DFT results

| compound | space group | system | functional | result | experiment |
|---|---|---|---|---|---|
| magnesium aluminum oxide (MgAl₁₀O₁₆) | #160 | - | derived from the RPA on the volume (on r2SCAN's orbitals) | mass density ρ within the random phase approximation (RPA) 3.599 g/cc | - |
| orthorhombic antiperovskite Ca₃AsN | - | - | r2SCAN+rVV10 | calculated minimum direct energy gap 1.21 eV | - |
| magnesium zinc oxide (Mg₄ZnO₅) | #12 | - | DFT (r2SCAN) | net magnetic moment μ 0.00 μB per atom | - |
| cesium magnesium fluoride (Cs₂MgF₄) | #139 | - | DFT (r2SCAN) | net magnetic moment μ 0.00 μB per atom | - |
| MgCoAs2O7 | P21/c | - | r2SCAN+U | net magnetic moment μ 0.00 μB per atom | - |
| lead neodymium oxide (PbNdO) | #129 | (103)-oriented surface | r2SCAN+rVV10 | surface energy σ 1.05 J/m^2 | - |
| antiperovskite SnMn₃N | - | - | DFT (r2SCAN) | bulk modulus B0 90 GPa | - |
| titanium vanadium oxide (TiV₃O₉) | #9 | transition: Curie | HSE06 fit to orders | Curie-Weiss temperature from HSE06 energy mapping 2 K | - |
| CaHfS3 | Pnma | - | DFT (r2SCAN) | calculated electronic band gap 1.83 eV | - |
| copper niobium oxide (CuNbO₃) | #12 | - | the RPA on the volume (on r2SCAN's orbitals) | equilibrium volume V0 within the random phase approximation (RPA) 13.72 Å^3/atom | volume 13.54 Å³/atom (diffraction) |
| iron aluminum germanide (Fe₃Al₂Ge) | #164 | (101̄2)-oriented surface | DFT (r2SCAN) | surface energy σ 1.52 J/m^2 | - |
| cesium aluminum sulfide (CsAlS₂) | #15 | - | DFT (r2SCAN) | net magnetic moment μ 0.00 μB per atom | - |
| K₂Zn(SO₄)₂·6H₂O Tutton salt | - | - | r2SCAN+U+rVV10 | net magnetic moment μ 0.00 μB per atom | - |
| SiTe | Cmc21 | scheme: MBD-FI, parts: layers | HSE06 without dispersion (on r2SCAN+rVV10's structures) | HSE06 exfoliation energy without dispersion correction 0.7 meV Å⁻² | - |
| geikielite (TiMgO₃) | - | - | DFT (r2SCAN) | density 3.91 g/cc; decomposition energy ΔEd (compound minus competing phases) -20 meV per atom; cohesive energy 6.22 eV atom⁻¹ | density 3.895 g/cm³ (geikielite, 299 K, X-ray cell volume) |
| WAl6Ge | P3 | no spin | DFT (r2SCAN) | density 5.53 g/cc; cohesive energy 4.22 eV atom⁻¹; DOS(EF) 0.258 per eV per atom | - |
| orthorhombic Ca₂Ge | - | - | DFT (r2SCAN) | shear modulus μ 24 GPa; modulus of elasticity in tension 59 GPa | - |
| barium tantalum oxide (Ba₃Ta₄O₁₂) | #187 | - | hybrid DFT (HSE06) | calculated electronic band gap 1.28 eV | - |
| In4Te3 | Pnnm | - | hybrid DFT (HSE06) | calculated minimum direct energy gap 0.48 eV | band gap 0.46 eV |
| intermetallic MoNi₉Ga₂ | #123 | - | DFT (r2SCAN) | bulk modulus B0 219 GPa | - |
| NaTi2O4 | Pnma | - | r2SCAN+DMFT at 600 K with a fixed double counting, paramagnetic | DMFT-calculated electronic gap of the paramagnet 0.0 eV; DMFT instantaneous local magnetic moment 1.261 μ_B; long-lived local magnetic moment (DMFT) 0.30 μ_B | - |
| Ti2MnFe3 | P63/mmc | - | DFT (r2SCAN) | net magnetic moment μ 1.16 μB per atom | - |
| Y₂OSe₂ | #12 | - | DFT (r2SCAN) | bulk modulus B0 58 GPa | - |
| brownmillerite Sr2In2O5 | Ima2 | - | hybrid DFT (HSE06) | V/N 15.6 Å^3/atom | volume 15.46 Å³/atom (diffraction) |